{"formula": "rhombohedral ordered In0.5Ga0.5S0.5Se0.5", "sg": "No. 160", "case": "(0001) in-plane biaxial strain of -2%", "xc": "r2SCAN+D3(BJ)", "lattice parameter a [angstrom]": 3.712, "lattice parameter c [angstrom]": 24.63, "theoretical density [g/cm³]": 5.009, "mean distance to the closest neighbouring atom [angstrom]": 2.475, "shortest center-to-vertex distance in the Se coordination polyhedron [angstrom]": 2.580, "longest Se–neighbour distance in the first coordination sphere [angstrom]": 2.580}
{"formula": "rhombohedral IrKSe2", "sg": "No. 160", "xc": "r2SCAN meta-GGA", "lattice parameter a [angstrom]": 3.866, "lattice parameter c [angstrom]": 21.45, "theoretical density [g/cm³]": 6.984, "mean distance to the closest neighbouring atom [angstrom]": 2.708}
{"formula": "tetragonal Hf3Ba4O10", "sg": "No. 139", "case": "at p = 2 GPa", "xc": "r2SCAN meta-GGA", "lattice parameter a [angstrom]": 4.158, "lattice parameter c [angstrom]": 30.01, "theoretical density [g/cm³]": 7.968, "mean distance to the closest neighbouring atom [angstrom]": 2.242, "shortest center-to-vertex distance in the Ba coordination polyhedron [angstrom]": 2.625, "longest Ba–neighbour distance in the first coordination sphere [angstrom]": 2.951}
{"formula": "tetragonal barium trisulfide", "sg": "No. 113", "case": "(001) in-plane biaxial strain of +0.5%", "xc": "HSE06 hybrid DFT", "lattice parameter a [angstrom]": 6.934, "lattice parameter c [angstrom]": 4.194, "theoretical density [g/cm³]": 3.846, "mean distance to the closest neighbouring atom [angstrom]": 2.351, "shortest center-to-vertex distance in the S coordination polyhedron [angstrom]": 2.058, "longest S–neighbour distance in the first coordination sphere [angstrom]": 2.058, "measured": "unstrained BaS3 (P-421m): a = 6.871, c = 4.168 Å (single crystal, X-ray diffraction), density 3.94 g/cm³ (single crystal, X-ray density, X-ray diffraction)"}
{"formula": "InGaBP3", "sg": "P3m1", "case": "-1% biaxial strain in the (0001) plane", "xc": "HSE06 hybrid DFT", "lattice parameter a [angstrom]": 3.705, "lattice parameter c [angstrom]": 9.426, "theoretical density [g/cm³]": 4.272, "mean distance to the closest neighbouring atom [angstrom]": 2.193, "shortest center-to-vertex distance in the In coordination polyhedron [angstrom]": 2.429, "longest In–neighbour distance in the first coordination sphere [angstrom]": 2.506}
{"formula": "InGaAlN3", "sg": "P3m1", "case": "at 5 GPa", "xc": "r2SCAN meta-GGA", "lattice parameter a [angstrom]": 3.232, "lattice parameter c [angstrom]": 8.018, "theoretical density [g/cm³]": 5.804, "mean distance to the closest neighbouring atom [angstrom]": 1.925, "shortest center-to-vertex distance in the In coordination polyhedron [angstrom]": 2.071, "longest In–neighbour distance in the first coordination sphere [angstrom]": 2.164}
{"formula": "tetragonal CuRuTa", "sg": "No. 107", "xc": "r2SCAN meta-GGA", "lattice parameter a [angstrom]": 3.235, "lattice parameter c [angstrom]": 8.296, "theoretical density [g/cm³]": 13.22, "mean distance to the closest neighbouring atom [angstrom]": 2.661}
{"formula": "CrB-type calcium monosilicide", "case": "[100] axis strained uniaxially by -3%", "xc": "r2SCAN meta-GGA", "lattice parameter a [angstrom]": 4.409, "unit-cell edge length b [angstrom]": 10.78, "lattice parameter c [angstrom]": 3.926, "theoretical density [g/cm³]": 2.427, "mean distance to the closest neighbouring atom [angstrom]": 2.748, "shortest center-to-vertex distance in the Si coordination polyhedron [angstrom]": 2.446, "measured": "CaSi (Cmcm): a = 4.59, b = 10.795, c = 3.91 Å (diffraction, on the paper's own axes); unstrained CaSi (Cmcm): density 2.386 g/cm³ (X-ray)"}
{"formula": "tetragonal Cu2MoTi3", "sg": "No. 123", "xc": "r2SCAN meta-GGA", "lattice parameter a [angstrom]": 3.162, "lattice parameter c [angstrom]": 8.885, "theoretical density [g/cm³]": 6.855, "mean distance to the closest neighbouring atom [angstrom]": 2.657, "average bond length from Cu to its 14 closest atoms [angstrom]": 2.857}
{"formula": "trigonal AlIn5P4Sb2", "sg": "No. 156", "case": "[1-100] axis strained uniaxially by -0.75%", "xc": "r2SCAN meta-GGA", "lattice parameter a [angstrom]": 4.252, "lattice parameter c [angstrom]": 21.11, "theoretical density [g/cm³]": 4.840, "mean distance to the closest neighbouring atom [angstrom]": 2.568, "shortest center-to-vertex distance in the Al coordination polyhedron [angstrom]": 2.363, "longest Al–neighbour distance in the first coordination sphere [angstrom]": 2.547}
{"formula": "tetragonal IrCoLuGe2", "sg": "No. 119", "case": "(001) in-plane biaxial strain of +1.5%", "xc": "r2SCAN meta-GGA", "lattice parameter a [angstrom]": 4.052, "lattice parameter c [angstrom]": 10.04, "theoretical density [g/cm³]": 11.51, "mean distance to the closest neighbouring atom [angstrom]": 2.541, "shortest center-to-vertex distance in the Co coordination polyhedron [angstrom]": 2.397, "longest Co–neighbour distance in the first coordination sphere [angstrom]": 2.397}
{"formula": "rhombohedral Zr2CO", "sg": "No. 166", "case": "at p = 2 GPa", "xc": "r2SCAN meta-GGA", "lattice parameter a [angstrom]": 3.272, "lattice parameter c [angstrom]": 16.23, "theoretical density [g/cm³]": 6.966, "mean distance to the closest neighbouring atom [angstrom]": 2.294, "shortest center-to-vertex distance in the Zr coordination polyhedron [angstrom]": 2.262, "longest Zr–neighbour distance in the first coordination sphere [angstrom]": 2.388}
{"formula": "orthorhombic Ir5Ru", "sg": "No. 65", "xc": "r2SCAN meta-GGA", "lattice parameter a [angstrom]": 3.832, "unit-cell edge length b [angstrom]": 11.50, "lattice parameter c [angstrom]": 3.833, "theoretical density [g/cm³]": 20.88, "mean distance to the closest neighbouring atom [angstrom]": 2.696}
{"formula": "ZnWO4", "sg": "C2/c", "xc": "rVV10", "lattice parameter a [angstrom]": 6.541, "unit-cell edge length b [angstrom]": 12.69, "lattice parameter c [angstrom]": 4.827, "theoretical density [g/cm³]": 6.995, "mean distance to the closest neighbouring atom [angstrom]": 1.867, "β (conventional cell) [°]": 132.1, "measured": "ZnWO4 (P2/c): density 7.8 g/cm³ (experimental density)"}
{"formula": "LaInSi2", "sg": "P-3m1", "case": "-1.5% biaxial strain in the (11-20) plane", "xc": "r2SCAN meta-GGA", "lattice parameter a [angstrom]": 4.282, "lattice parameter c [angstrom]": 11.61, "theoretical density [g/cm³]": 5.509, "mean distance to the closest neighbouring atom [angstrom]": 2.697, "shortest center-to-vertex distance in the Si coordination polyhedron [angstrom]": 2.453, "longest Si–neighbour distance in the first coordination sphere [angstrom]": 3.174}
{"formula": "tetragonal W2ZrTa3", "sg": "No. 123", "case": "[001] axis strained uniaxially by +3%", "xc": "r2SCAN meta-GGA", "lattice parameter a [angstrom]": 3.228, "lattice parameter c [angstrom]": 10.49, "theoretical density [g/cm³]": 15.22, "mean distance to the closest neighbouring atom [angstrom]": 2.817, "shortest center-to-vertex distance in the Ta coordination polyhedron [angstrom]": 2.754, "longest Ta–neighbour distance in the first coordination sphere [angstrom]": 3.228}
{"formula": "cubic magnesium hexafluorostannate", "sg": "No. 225", "xc": "r2SCAN meta-GGA", "lattice parameter a [angstrom]": 7.878, "theoretical density [g/cm³]": 3.492, "mean distance to the closest neighbouring atom [angstrom]": 1.965, "shortest center-to-vertex distance in the Mg coordination polyhedron [angstrom]": 1.975, "longest Mg–neighbour distance in the first coordination sphere [angstrom]": 1.975}
{"formula": "tetragonal Ni2CaGe2", "sg": "No. 139", "xc": "r2SCAN meta-GGA", "lattice parameter a [angstrom]": 4.048, "lattice parameter c [angstrom]": 9.984, "theoretical density [g/cm³]": 6.146, "mean distance to the closest neighbouring atom [angstrom]": 2.503}
{"formula": "monoclinic copper indium diselenide", "sg": "No. 6", "case": "at p = 0.5 GPa", "xc": "rVV10", "lattice parameter a [angstrom]": 4.198, "unit-cell edge length b [angstrom]": 4.198, "lattice parameter c [angstrom]": 5.429, "theoretical density [g/cm³]": 5.836, "mean distance to the closest neighbouring atom [angstrom]": 2.663, "⟨d⟩ from the In site to its 8 NNs [angstrom]": 2.816, "measured": "CuInSe2 (chalcopyrite, I-42d) at ambient pressure: density 5.77 g/cm³"}
{"formula": "HfNbTa2Ge2", "sg": "Cmcm", "case": "at 2.5 GPa", "xc": "r2SCAN meta-GGA", "lattice parameter a [angstrom]": 5.388, "unit-cell edge length b [angstrom]": 14.46, "lattice parameter c [angstrom]": 5.391, "theoretical density [g/cm³]": 12.31, "mean distance to the closest neighbouring atom [angstrom]": 2.701, "shortest center-to-vertex distance in the Hf coordination polyhedron [angstrom]": 2.708}
{"formula": "hexagonal V4GePN2", "sg": "No. 187", "xc": "r2SCAN meta-GGA", "lattice parameter a [angstrom]": 3.017, "lattice parameter c [angstrom]": 11.42, "theoretical density [g/cm³]": 6.187, "mean distance to the closest neighbouring atom [angstrom]": 2.141}
{"formula": "rhombohedral chromium(III) selenide", "sg": "No. 167", "xc": "r2SCAN meta-GGA", "lattice parameter a [angstrom]": 6.369, "lattice parameter c [angstrom]": 17.12, "theoretical density [g/cm³]": 5.649, "mean distance to the closest neighbouring atom [angstrom]": 2.520, "measured": "Cr2Se3 (M (monoclinic, I2/m), C2/m): density 5.84 g/cm³ (X-ray density)"}
{"formula": "tetragonal Ag2Sr2SeTeF2", "sg": "No. 99", "xc": "HSE06 hybrid DFT", "lattice parameter a [angstrom]": 4.263, "lattice parameter c [angstrom]": 9.521, "theoretical density [g/cm³]": 6.099, "mean distance to the closest neighbouring atom [angstrom]": 2.662}
{"formula": "Fr2NaGaF6", "sg": "Fm-3m", "xc": "r2SCAN meta-GGA", "lattice parameter a [angstrom]": 8.833, "theoretical density [g/cm³]": 6.292, "mean distance to the closest neighbouring atom [angstrom]": 2.222, "average distance from F to the nearest atom [angstrom]": 1.922}